Simulation summary

| crystal | space group | case | functional | remark | calculated band gap [eV] | measured |
|---|---|---|---|---|---|---|
| Ge2Bi2Te5 | Cm | +1.6% biaxial strain in the (100) plane | evGW0@PBEsol | - | 0.44 | - |
| Al2BiSbO8 | Immm | - | SCAN0 | - | 3.07 | - |
| InRh | No. 12 | - | DFT (PBEsol) | - | 0.00 | - |
| C₁₂H₁₀Cl₂HgN₂O₄ | No. 2 | at 1 GPa | HSE06+D3 | - | 3.32 | - |
| Hf3SSe3Te2 | Cm | +0.8% biaxial strain in the (100) plane | HSE06+D3(BJ) | - | 0.52 | - |
| ordered TiIn₀.₅Al₀.₅ | No. 123 | +0.8% biaxial strain in the (100) plane | DFT (PBEsol) | - | 0.00 | - |
| MnWVGe | No. 216 | - | PBEsol+DMFT | not the ground state | 0.00 | - |
| Ga₂PtSrSi | No. 107 | at 10 GPa | hybrid DFT (HSE06) | - | 0.00 | - |
| FeRuSr₂Se₆ | No. 12 | - | DFT (PBEsol) | not the ground state | 0.00 | - |
| ordered Pd₄Se₀.₅S₀.₅ | No. 81 | +1.6% uniaxial strain along [100], other dimensions held | BEEF-vdW | - | 0.00 | - |
| GaAs₅Se₆Te₃ | No. 156 | +3% biaxial strain in the (0001) plane, other dimensions held | HSE06+D3(BJ) | - | 0.72 | - |
| LaTi2FeO6 | R3 | - | DFT (PBEsol) | - | 0.00 | - |
| NaC | No. 142 | - | DFT-LDA | - | 3.17 | - |
| Ba₆SiGeO₂ | No. 121 | +1.5% uniaxial strain along [110] | hybrid DFT (HSE06) | - | 0.33 | - |
| Sn₂CrO₆ | No. 136 | - | hybrid DFT (HSE06) | - | 2.13 | - |
| Hf6AlGaN2 | Amm2 | - | WC | - | 0.00 | - |
| GaIn₆As₆Sb | No. 160 | +2.4% biaxial strain in the (0001) plane | hybrid DFT (HSE06) | - | 0.00 | - |
| CuAu₃Re | No. 15 | - | N12 | - | 0.00 | - |
| BiSr₂SbO₆ | No. 12 | - | WC | - | 2.02 | - |
| 3R-Ta₂CS₂ | No. 166 | +2% biaxial strain in the (0001) plane | OFR2 | - | 0.00 | - |
| C₁₄H₁₄N₄O₄ | No. 2 | +4.5% biaxial strain in the (100) plane | DD-PBE0 | - | 5.00 | - |
| TaK₂Cl₆ | No. 225 | +0.5% biaxial strain in the (110) plane | DFT (PBEsol) | - | 0.00 | - |
| 2H delafossite AlCuO₂ | - | +1.5% biaxial strain in the (10-10) plane | DFT (PBEsol) | - | 1.70 | - |
| Ga4AlBAs6 | P3m1 | on the lattice of Ga4AlBP6 | r²SCAN0 | - | 1.90 | - |
| AlKSiO₄ | No. 82 | - | r²SCAN0 | - | 7.44 | - |
| UFe4Si4 | I4/m | +3.6% biaxial strain in the (001) plane | HISS | not the ground state | 0.00 | - |
| TiCoN₂ | No. 156 | - | DFT (PBEsol) | - | 0.00 | - |
| In₃RbI₄ | No. 65 | - | DSH | - | 2.63 | - |
| C₄H₅ClN₂O₄ | No. 14 | at 3 GPa | DFT-LDA | - | 2.95 | - |
| α-SnS | Pnma | -1.6% biaxial strain in the (001) plane | hybrid DFT (HSE06) | - | 1.36 | unstrained SnS (orthorhombic, Pnma): band gap 1.07 eV (ceramic) |
| SnSeTe | No. 24 | - | evGW0@r²SCAN | - | 2.27 | - |
| Bi₃Fr₂ | No. 69 | - | hybrid DFT (HSE06) | - | 0.00 | - |